First-principles data

* cubic ZnO2, uniaxial strain ∥ [111]: +3%, transverse dimensions constant: DFT-HSE06 computed electronic band gap 4.27 eV; vs lab value: ZnO2 (Pa-3): band gap 4.6 eV (nanostructure, optical absorption)
* D019 Ti3Sn (P6_3/mmc, hexagonal), -0.75% strain applied along the [0001] axis: v2-sregTM computed electronic band gap 0.00 eV
* Yb2CN2Cl2 (C2/m, monoclinic): DFT-PBEsol (remark: 4f levels left out) computed electronic band gap 4.77 eV
* OsHBr2Cl4 (C2/m), -3% biaxial strain in the (100) plane: HSE06+D3 computed electronic band gap 1.80 eV
* V3Co2Pt (P4/mmm, tetragonal): DFT-HSE06 computed electronic band gap 0.00 eV
* stannite-type CuMn2InSe4 (I-42m), -1% uniaxial strain along [110]: DFT-HSE06 computed electronic band gap 1.89 eV
* BaMgSbH (P4/nmm, tetragonal): DFT-HSE06 computed electronic band gap 1.43 eV
* IrGe2 (C2/m): DFT-r2SCAN computed electronic band gap 0.00 eV
* Ti4CoCu8Al3 (P4/mmm), -1.6% biaxial strain in the (001) plane: DFT-HSE06 computed electronic band gap 0.00 eV
* CoRhAl (P3m1, trigonal): DFT (LDA) computed electronic band gap 0.00 eV
* C14H8Se2 (P21/c): DD-r²SCANH computed electronic band gap 4.21 eV
* MoSTe (P6_3mc, hexagonal): r²SCAN+D3(BJ) computed electronic band gap 0.59 eV
* CuHg2TlSe4 (Cm, monoclinic): DFT-r2SCAN computed electronic band gap 0.00 eV
* NpN (Fm-3m): OFR2 computed electronic band gap 0.00 eV; vs lab value: band gap 0 eV (NaCl type, metallic, no gap)
* HfWTi2Si4 (Pmm2, orthorhombic): DFT-HSE06 computed electronic band gap 0.00 eV
* CaGe2P2 (R-3m), -1.6% biaxial strain in the (0001) plane: DFT-HSE06 computed electronic band gap 0.00 eV
* TiPt3Li2 (Cmmm, orthorhombic), same cell size and shape as TiPt3Au2: HISS+SOC computed electronic band gap 0.00 eV
* WC-type NbN (P-6m2, hexagonal), +3% shear, axes [11-20] and [1-100]: DFT (LDA) computed electronic band gap 0.00 eV; vs lab value: unstrained NbN (Fm-3m): band gap 0 eV (a metal, no gap)
* LuCl3 (P6_3/m, hexagonal): HSE06+D3 (remark: doubtful: it relaxed to a cell whose proportions differ from the given one's by over 8%) computed electronic band gap 5.46 eV
* LaCuSi (P4/nmm, tetragonal): AM05+U+SOC computed electronic band gap 0.00 eV
* Ca2AuO2I (R-3m, rhombohedral): MGGAC computed electronic band gap 2.73 eV
* MgCd3Hf4N8 (C2, monoclinic): WC computed electronic band gap 1.73 eV
* C12H4Cl4S4 (P2_1/c, monoclinic): DD-RSH-CAM computed electronic band gap 4.46 eV
* GaSF (Amm2, orthorhombic): HSEsol computed electronic band gap 3.30 eV